Calculated properties

r2SCAN+rVV10 run on stibnite Sb2S3 (Pnma) finished: volume = 25 Å³ per atom [measured: volume 24.25 Å³/atom (173 K, diffraction)]
DFT-PBE run on orthorhombic BaBr2 (Pnma) finished: volume = 35 Å³ per atom [measured: volume 33.90 Å³/atom (diffraction)]
revPBE+D3 run on LaCoGe3 (No. 107) finished: volume = 18 Å³ per atom [measured: volume 18.67 Å³/atom (diffraction)]
vdW-DF3-opt2 run on CePt2 (No. 227) finished: volume = 19 Å³ per atom
r2SCANh run on MgAgAs-type HfNiSn finished: volume = 19 Å³ per atom [measured: volume 18.76 Å³/atom (diffraction)]
DFT-PBEsol run on IrSb3 (Im-3) finished: volume = 25 Å³ per atom [measured: volume 24.76 Å³/atom (diffraction)]
RPBE run on GaP finished: volume = 21 Å³ per atom [measured: volume 20.24 Å³/atom (diffraction)]
AM05 run on MgCu2-type LaAl2 finished: volume = 22 Å³ per atom
AM05 run on chalcopyrite CuAlS2 (I-42d) finished: volume = 18 Å³ per atom [measured: volume 18.57 Å³/atom (diffraction)]
r2SCAN0 run on Heusler Co2MnSi (Fm-3m) finished: volume = 12 Å³ per atom [measured: volume 11.09 Å³/atom (diffraction)]
PBE0 run on full-Heusler Ni2ZrSn finished: volume = 15 Å³ per atom [measured: volume 15.38 Å³/atom (diffraction)]
r2SCAN+D3 run on monoclinic Sr2CaWO6 finished: volume = 14 Å³ per atom [measured: volume 13.84 Å³/atom (293 K, diffraction)]